Calculated properties

platinum palladium nickel silicide (PtPd₂NiSi₄) (Pm), -2.4% equibiaxial strain in (001), other strain components zero by PBE -> average nearest-neighbor distance ⟨d_NN⟩ 2.370 Å, shortest Si–neighbor distance in the first coordination shell 2.331 Å, maximum first-shell bond length around silicon 2.790 Å
In₄PN₃ (P-43m) by r2SCAN+SOC -> bulk modulus K 114 GPa
barium cadmium arsenide (Ba₃Cd₂As₄) (C2/m) by PBE -> a 17.26 Å, unit cell dimension b 4.646 Å, c 7.403 Å, density 5.655 g/cc, average nearest-neighbor distance ⟨d_NN⟩ 2.921 Å, lattice angle β of the conventional cell 112.1 degrees; vs observed: a = 17.089, b = 4.608, c = 7.304 Å (single crystal, 296 K, single-crystal X-ray diffraction, on the paper's own axes)
C (Fd-3m), +1.5% biaxial strain in the (001) plane by PBEsol -> strain energy per atom 8.943 meV per atom, avg. in-plane stress (+ = tension) 16.65 GPa
lithium cadmium zinc fluoride (Li₂CdZnF₆) (R3), -1.5% (11-20) biaxial strain by PBEsol -> c 13.87 Å, density 4.648 g/cc, average nearest-neighbor distance ⟨d_NN⟩ 1.962 Å, shortest Li–neighbor distance in the first coordination shell 1.909 Å, maximum first-shell bond length around lithium 2.189 Å, strain perpendicular to the (11-20) plane 1.272 %
palladium monoantimonide (F-43m) by SCAN -> electronic DOS in a window of about ±0.2 eV centered on the Fermi energy 0.707 states/eV per atom
V6Zn2CSe (P4/mmm) by PBEsol -> density 5.931 g/cc, average nearest-neighbor distance ⟨d_NN⟩ 2.189 Å, a 4.236 Å, c 8.230 Å, average distance from the V site to the atoms in its nearest-neighbour shell 2.060 Å
cadmium manganese oxide (Cd₂Mn₃O₈) (C2/m), +1.5% (010) biaxial strain by LDA -> a 10.78 Å, unit cell dimension b 5.660 Å, c 4.934 Å, density 6.052 g/cc, average nearest-neighbor distance ⟨d_NN⟩ 1.915 Å, shortest O–neighbor distance in the first coordination shell 1.827 Å; vs observed: Cd2Mn3O8 (C2/m): a = 10.8, b = 5.8, c = 4.93 Å (powder X-ray diffraction, on the paper's own axes)
half-Heusler TaFeSb (F-43m), +0.5% biaxial strain in the (001) plane by WC -> hole eff. mass (directional harmonic avg.) 0.958 mₑ, strain energy per atom 0.919 meV per atom, avg. in-plane stress (+ = tension) 1.913 GPa
Co-Ni-Cu compound CoNiCu (P3m1), uniaxial strain ε = -1.6% along [11-20] by PBE -> electronic DOS in a window of about ±0.2 eV centered on the Fermi energy 1.111 states/eV per atom, mean Fermi speed 2.928 10⁵ m/s, spin polarization ratio near the Fermi energy -69.01 %, largest atomic spin magnetic moment 1.657 μ_B, strain energy per atom 2.176 meV per atom, uniaxial stress σ (positive in tension) -3.868 GPa
osmium diselenide (Pnnm) by revTPSS -> calculated energy gap 0.39 eV
Cu4PdNiSn2 (Pmm2) by LDA -> calculated energy gap 0.00 eV